First-principles data

[DFT (PBEsol)] monoclinic ordered YHf0.25Zr0.75Sb (C2/m): E_form = -0.9 eV per atom
[DFT (PBEsol)] Ba2AlNbO6 (Fm-3m), +1% uniaxial strain along [111]: lowest zone-center optical phonon frequency (negative if imaginary) = 129.5 cm⁻¹, average ε∞ = 4.945, direction-averaged n(0) = 2.224, birefringence n∥ − n⊥ relative to the optic axis = 0.004
[DFT (r2SCAN)] rhombohedral ordered In0.5Ga0.25Al0.25N (R3m): lowest zone-center optical phonon frequency (negative if imaginary) = 66.72 cm⁻¹, average κL at room temperature = 63.50 W/m-K, lattice thermal conductivity perpendicular to the c axis at room temperature = 72.08 W/m-K, direction-averaged lattice contribution to the thermal conductivity at room temperature with every element isotopically pure = 65.33 W/m-K
[DFT (r2SCAN)] triclinic lithium niobium oxide LiNbO3 (P-1): mean atomic volume = 12 Å^3/atom; vs experiment: LiNbO3 (R3c): volume 10.61 Å³/atom (293 K, diffraction)